Simulation summary

When LiAgCSe₃ [No. 9] is calculated with HSE06, the calculated band-gap energy is 1.6 eV.

In the lab, unstrained Si (Fd-3m) shows a volume of 20.02 Å³/atom (diffraction). When type-VIII clathrate Si (under uniaxial strain of +2.4% in the [001] direction) is calculated with SevenNet-l3i5 (machine-learned potential), the volume per atom is 23 Å3/atom.